Measurements on AsGa (phase not stated) find a band gap of 1.42 eV (298 K, direct, intrinsic). Within HSE06@PBE, 2H-AsGa is found to have a theoretical bandgap energy of 1.26 eV.
Within GGA-PBEsol, Au2CuIn3Sn6 (space group P3m1) is found to have a formation enthalpy of -0.05 eV/atom.
Within GGA-PBEsol, rhombohedral C3Sn2Zn2 (space group R3m, No. 160) is found to have a V/N of 14.3 Å³ per atom.
Within B3LYP, tetragonal BeO4S (space group I-4, No. 82) is found to have a theoretical bandgap energy of 9.27 eV.
In experiments on YAlO3 (P63/mmc), the volume is 12.34 Å³/atom (diffraction). YAlO3 (space group I4/mcm) was studied in GGA-PBE, where its V/N equals 10.3 Å³ per atom.
MoCrB4 (space group P6/mmm) (+2.25% uniaxial strain along [1-100]) was studied in SevenNet-l3i5 (machine-learned potential), where its total energy per atom referenced to zero strain equals 4.416 meV per atom and its σ (uniaxial, tension positive) equals 7.531 GPa.
Within PET-OMat-S+D3(BJ) (machine-learned potential), hexagonal As2Cd3Cs2Se (space group P6/mmm, No. 191) is found to have a lowest zone-centre optic mode frequency (negative when imaginary) of -34.25 1/cm.
Within GGA-PBE, orthorhombic ordered W0.5Mo0.5 (space group Cmmm, No. 65) is found to have an electronic DOS in a window of about ±0.2 eV centered on the Fermi energy of 0.548 states/eV per atom, a Fermi velocity averaged over the Fermi surface of 7.526 10⁵ m/s and an energy per atom referenced to the P21/m structure of -0.92 meV per atom.
NiMn (space group R-3m) (+1.5% biaxial strain in the (0001) plane) was studied in GGA-PBE, where its electronic DOS in a window of about ±0.2 eV centered on the Fermi energy equals 1.637 states/eV per atom and its Fermi velocity averaged over the Fermi surface equals 2.804 10⁵ m/s.
Within MACE-MPA-0+D3(BJ) (machine-learned potential), orthorhombic GeO4Ti (space group Pmn2_1, No. 31) is found to have a V/N of 10.0 Å³ per atom.
Within HSE06@PBE, trigonal Al2GaInN4 (space group P3m1, No. 156) (uniaxial [1-100] strain of -1%) is found to have a theoretical minimum direct band gap of 2.365 eV.
zinc blende Si0.5Ge0.5 (space group F-43m, No. 216) was studied in GGA-PBE, where its average electron effective mass equals 0.27 m₀.
hexagonal Fe3Mn3Sn2 (space group P-6m2, No. 187) ((0001) in-plane biaxial strain of +3%) was studied in r²SCAN, where its theoretical bandgap energy equals 0.00 eV.
Experiment gives Cl6SnTl2 (Fm-3m) a refractive index of 1.886 (powder, at 589 nm, grain immersion in white light). Within r²SCAN, cubic Cl6SnTl2 (space group Fm-3m, No. 225) is found to have an average electronic part of the relative permittivity of 3.581, a long-wavelength index of refraction (isotropic average) of 1.892 and a signed birefringence (n_ε − n_ω) of 0.000.
Within GGA-PBEsol, hexagonal Pt2Sb3 (space group P6_3/mmc, No. 194) is found to have a V/N of 22.2 Å³ per atom.
As measured, AgTi (P4/mmm) has a volume of 17.17 Å³/atom (diffraction). Within PET-OMat-S (machine-learned potential), tetragonal AgTi (space group P4/nmm, No. 129) is found to have a V/N of 17.2 Å³ per atom.
monoclinic CN4Ta2Ti3 (space group Cm, No. 8) was studied in PET-MAD-S 1.6 (machine-learned potential), where its V/N equals 10.3 Å³ per atom.
Within GGA-PBEsol, rhombohedral AlAs4Ga6Sb3 (space group R3m, No. 160) is found to have a V/N of 25.2 Å³ per atom.
Within r2SCAN+rVV10, rhombohedral ReSTe (space group R3m, No. 160) is found to have a lowest zone-centre optic mode frequency (negative when imaginary) of 113.6 1/cm.
Experiment gives unstrained AsFe (MnP type, Pnma) an ordered moment of 0.5 μB (for Fe, double helix magnetic order). Within r²SCAN, hexagonal AsFe (space group P6_3/mmc, No. 194) (using the FeSb cell parameters) is found to have an electronic DOS in a window of about ±0.2 eV centered on the Fermi energy of 1.218 states/eV per atom, a Fermi velocity averaged over the Fermi surface of 2.292 10⁵ m/s, a spin polarisation near the Fermi level of -65.59 % and a largest local spin magnetic moment μ_spin of 3.111 μB.
Within r²SCAN, orthorhombic O8PbSi2Sn (space group Imm2, No. 44) (pressurized to 5 GPa) is found to have an average electron effective mass of 0.27 m₀.
trigonal ordered CdS0.5Se0.5 (space group P3m1, No. 156) (P3m1 configuration, 12% heteroatomic pairs) was studied in GLLB-SC, where its theoretical bandgap energy equals 1.57 eV.
Within GGA-PBEsol, AuGaS2 (space group R-3m) is found to have a harmonic mean of the directional hole effective masses of 0.532 m₀.
Within SevenNet-l3i5 (machine-learned potential), trigonal Ge2Si (space group P3m1, No. 156) ((0001) in-plane biaxial strain of +1.5%) is found to have a total energy per atom referenced to zero strain of 4.323 meV per atom and a mean biaxial stress (tension positive) of 2.005 GPa.